Simulation summary

| compound | symmetry | case | theory | remark | ω_max(Γ) [cm^-1] | lab value |
|---|---|---|---|---|---|---|
| Cs2TaNbO6 | Pmm2 | - | SevenNet-l3i5 (machine-learned potential) | without LO-TO splitting | 862 | - |
| SiC₇ | P4̄3m, cubic | - | MEAM (force field) | without LO-TO splitting | 1151 | - |
| FeNi₂ | I4/mmm, tetragonal | - | MEAM (force field) | without LO-TO splitting | 281 | - |
| ZrZn2Ga | P4/mmm | - | GGA-PBEsol | without LO-TO splitting | 242 | - |
| ordered In₀.₂₅Al₀.₇₅P₀.₅As₀.₅ | Pm, monoclinic | (001) plane strained biaxially by +1.6% | GGA-PBE | without LO-TO splitting | 379 | - |
| ordered Sn₀.₁₂₅Si₀.₈₇₅C | R3m, rhombohedral | - | PET-OMAD-S (machine-learned potential) | without LO-TO splitting | 902 | - |
| CuSbSe₂ | R3̄m, rhombohedral | - | SevenNet-0 (machine-learned potential) | without LO-TO splitting | 154 | CuSbSe2 (Pnma): highest zone-centre phonon = 223.1 cm⁻¹ (film, far-infrared FTIR) |
| L12 Ni₃Ge | - | using the Ni₃Mn cell parameters | PET-OMat-S (machine-learned potential) | without LO-TO splitting | 293 | - |
| hexagonal ZnTe | P6₃mc, hexagonal | - | bond-order (force field) | without LO-TO splitting | 242 | ZnTe (zinc blende, F-43m): highest zone-centre phonon = 177 cm⁻¹ (single crystal, 300 K, off-resonance Raman) |
| Y₂O₃ | R3̄c, rhombohedral | - | GGA-PBE | without LO-TO splitting | 565 | Y2O3 (Ia-3): highest zone-centre phonon = 592 cm⁻¹ (powder, Raman) |
| CaPd₂P₂ | I4/mmm, tetragonal | - | GGA-PBE | without LO-TO splitting | 430 | - |
| Ba₂ScTaO₆ | P4/mmm, tetragonal | - | GGA-PBE | without LO-TO splitting | 716 | - |
| GeBiSb₃S₇ | P3m1, trigonal | - | rVV10 | without LO-TO splitting | 266 | - |
| GeCSn₆ | Cm, monoclinic | - | PET-OMat-S (machine-learned potential) | without LO-TO splitting | 510 | - |
| rock-salt AgF | Fm-3m | - | PET-OMat-S (machine-learned potential) | without LO-TO splitting | 165 | zone-centre TO phonon = 5.1 THz (NaCl structure) |
| gupeiite (Fe₃Si) | - | - | SevenNet-l3i5 (machine-learned potential) | without LO-TO splitting | 322 | - |
| SiSn | F-43m | - | rev-vdW-DF2 | without LO-TO splitting | 333 | - |
| Cd7Sb | P4/mmm | - | GGA-PBE | without LO-TO splitting | 108 | - |
| CSi₉ | Cm, monoclinic | - | PET-OMat-S (machine-learned potential) | without LO-TO splitting | 709 | - |
| La₂PtAlGe₂ | Imm2, orthorhombic | - | PET-OMAD-S (machine-learned potential) | without LO-TO splitting | 344 | - |
| ordered In₀.₂₅Ga₀.₇₅Se₀.₂₅S₀.₇₅ | P3m1, trigonal | - | PET-OMAD-S+D3(BJ) (machine-learned potential) | without LO-TO splitting | 343 | - |
| InAl₂N₃ | Immm, orthorhombic | - | DFT-LDA | without LO-TO splitting | 686 | - |
| ordered NaTa₀.₅Nb₀.₅O₃ | Amm2, orthorhombic | - | revPBE | without LO-TO splitting | 871 | - |
| CdCl₂ | R3̄m, rhombohedral | (0001)-plane biaxial strain: +1.5%, cell clamped out of plane | DFT-LDA | without LO-TO splitting | 226 | - |
| InScNAs | P3m1, trigonal | - | PET-OMat-S (machine-learned potential) | without LO-TO splitting | 448 | - |
| CuInF₂Cl₂ | P4mm, tetragonal | - | DFT-LDA | doubtful; without LO-TO splitting | 513 | - |
| Rb4SnPtBr12 | P-3m1 | - | SevenNet-0 (machine-learned potential) | without LO-TO splitting | 202 | - |
| ordered AlP₀.₅As₀.₅ | R3m, rhombohedral | (0001)-plane biaxial strain: +3.6%, cell clamped out of plane | GGA-PBEsol | without LO-TO splitting | 393 | - |
| KLiSnN2 | P-4m2 | +1% biaxial strain in the (100) plane | GGA-PBEsol | without LO-TO splitting | 553 | - |
| CsBr₂F | P4/mmm, tetragonal | - | PET-MAD-S 1.6 (machine-learned potential) | without LO-TO splitting | 287 | - |
| YRh₂Si₂ | I4/mmm, tetragonal | at 4 GPa | r²SCAN | without LO-TO splitting | 470 | - |
| CoFeNi | P3m1, trigonal | - | EAM (force field) | without LO-TO splitting | 266 | - |